At the r²SCAN+rVV10 level, tetragonal SrTe3 (P-421m) shows a cell volume per atom of 33 A^3/atom.
At the HSE06 level, rhombohedral KGeSb (R-3m) shows a calculated direct band gap of 0.84 eV.
According to r²SCAN, tetragonal Zr2Nb5In (P4/mmm) has a ΔEf of -0.1 eV atom⁻¹.
According to r²SCAN+rVV10, monoclinic Zn2Sn2As3P (C2) has a volumetric mass density of 5.34 g/cm^3, an E_compound − E_competing phases of 2 meV/atom and a cohesive energy (E_coh) of 3.13 eV atom⁻¹.
According to optB86b-vdW, trigonal Pd2Pt (P-3m1) has a ΔEf of 0.0 eV atom⁻¹.
According to Boltzmann equation in the hybrid HSE06, with Be's mass set to 28.1, tetragonal beryllium silicon nitride (BeSiN2) (P-4m2) (temperature: 300, mass of: Be, mass: 28.1) has an average κL at 300 K (HSE06 BTE, one element's mass modified) of 135.17 W/m·K, a largest principal value of the HSE06 BTE lattice thermal conductivity tensor at 300 K after mass substitution on one element of 150.97 W/m·K, a lattice thermal conductivity along the least conductive direction at 300 K (BTE, HSE06, atomic mass of one element changed) of 103.58 W/m·K, a lattice thermal conductivity anisotropy ratio κ_max/κ_min at 300 K (BTE, HSE06, one element's mass changed) of 1.46, a HSE06-BTE mean phonon thermal conductivity κph at 300 K with no isotope disorder and the mass of one element substituted of 138.10 W/m·K and an average phonon linewidth-to-frequency ratio at 300 K from the HSE06 Boltzmann transport equation with the mass of one element altered of 0.32 %.
At the r²SCAN with independent particles and HSE06's gap, where absorption reaches 1 per μm level, trigonal Ga8Ge2As8H9Cl8F (P3m1) (remark: 0.44 eV above the gap) shows a threshold energy hν for an absorption coefficient of 1 per micron of 1.68 eV.
At the Boltzmann equation in r²SCAN, with Ba's mass set to 226 level, orthorhombic BaSrGe (Pnma) (temperature: 300, mass of: Ba, mass: 226.0) shows a directionally averaged κL at 300 K from the r2SCAN phonon BTE with one element's mass altered of 0.87 W/m·K, a largest principal value of the r2SCAN BTE lattice thermal conductivity tensor at 300 K with the mass of one element artificially altered of 0.96 W/m·K, a lowest directional κL at 300 K (r2SCAN, phonon BTE, mass of one element altered) of 0.75 W/m·K, a κ_lat anisotropy ratio (max/min) at 300 K from the r2SCAN phonon BTE with mass substitution on a single element of 1.29, a mean phonon thermal conductivity of the isotopically pure crystal at 300 K from the Boltzmann transport equation in r2SCAN, with the mass of one element altered of 0.88 W/m·K and a mean relative phonon linewidth at 300 K (BTE, r2SCAN, one element's mass changed) of 2.49 %.
At the GGA-PBEsol level, rhombohedral As3Te4 (R-3m) shows an electrical resistivity of a square nanowire 8 nm wide at 300 K of 37.0 uOhm cm.
According to r²SCAN, for the best-conducting or the mean polarisation, orthorhombic Cu3GaS4 (P2221) has an Epl of the lowest plasmon mode (best-conducting or average polarization) of 1.88 eV.
According to r²SCAN, HfTaPS (Imm2) has a net spin moment of 0.0 μ_B/atom.
According to r²SCAN+U, SrMoO4 (P21/c) has a volumetric mass density of 5.12 g/cm^3 and an E_compound − E_competing phases of 88 meV/atom. Experiment gives SrMoO4 (tetragonal, I41/a) a density of 4.701 g/cm³ (298 K).
At the r²SCAN level, tetragonal Li2AuSn2 (I41/amd) shows a ΔEf of -0.5 eV atom⁻¹.
At the r²SCAN level, cubic AgScSe2 (Fd-3m) shows a net spin moment of 0.0 μ_B/atom.
According to r²SCAN, monoclinic Ag2PdO3 (C2/m) has a net spin moment of 0.0 μ_B/atom.
According to r²SCAN, monoclinic CsMoF4 (P21/c) has a volumetric mass density of 4.55 g/cm^3, an E_compound − E_competing phases of 29 meV/atom and a cohesive energy (E_coh) of 4.43 eV atom⁻¹.
At the HSE06+D3 level, SmSbOSe2 (Pnma) (remark: 4f levels left out) shows a calculated energy band gap of 0.0 eV.
At the HSE06 level, rhombohedral silicon carbide (SiC) (R-3m) shows a calculated energy band gap of 1.1 eV. As measured, SiC (4H, P63mc) has a band gap of 3.25 eV (298 K).
At the r²SCAN level, monoclinic ScZr4Os5(110) surface (C2/m) shows a workfunction of 3.7 eV.
At the r²SCAN level, cubic Co2MnGe (Fm-3m) shows a G-modulus of 108 GPa and a Young modulus of 277 GPa.
According to r²SCAN, cubic Ba2CePtO6 (Fm-3m) has a volumetric mass density of 7.81 g/cm^3, an E_compound − E_competing phases of -56 meV/atom and a cohesive energy (E_coh) of 5.72 eV atom⁻¹.
At the derived from first-order quasi-harmonic phonons in HSE06 (with r²SCAN's k-mesh correction) level, monoclinic YScSiO5 (C2/c) shows a mean linear CTE (300–1000 K) mismatch with 5 × 10⁻⁶/K (HSE06) of 1.8 ppm/°C.
According to HSE06, rhombohedral IrPTe (R3) has a calculated energy band gap of 1.5 eV.
At the r²SCAN+U level, Ba2FeScO6 (P63mc) shows a cell volume per atom of 14 A^3/atom.
At the r²SCAN level, orthorhombic PbSn2O6(120) surface (Pbcn) shows a γ_surf of 1.4 J m-2.
At the r²SCAN level, AgSbO3 (F-43m) shows a cell volume per atom of 14 A^3/atom. In the lab, AgSbO3 (Fd-3m) shows a volume of 13.44 Å³/atom (298 K, diffraction).
At the GGA-PBEsol level, hexagonal Ti4P3S (P-6m2) shows a calculated energy band gap of 0.0 eV.
At the r²SCAN level, hexagonal SrIn2P2 (P63/mmc) shows a net spin moment of 0.0 μ_B/atom.
According to HSE06, monoclinic Sr3La4O9 (Cc) has a calculated direct band gap of 5.36 eV, a calculated band gap including spin-orbit coupling of 5.33 eV, a volumetric mass density of 6.14 g/cm^3 and an E_compound − E_competing phases of 59 meV/atom.
According to r²SCAN, orthorhombic Pd3AuO4 (Cmmm) has a cell volume per atom of 13 A^3/atom.
At the r²SCAN level, orthorhombic Sc2HfPt3 (Cmcm) shows a calculated energy band gap of 0.0 eV.
At the HSE06 level, rhombohedral CaZn2Ti2Nb2O12 (R-3) shows an ion-clamped dielectric constant of 4.35, a lowest zone-center optical phonon frequency of 72 cm-1 and a highest zone-centre phonon wavenumber with the longitudinal-optical (LO) correction of 791 cm-1.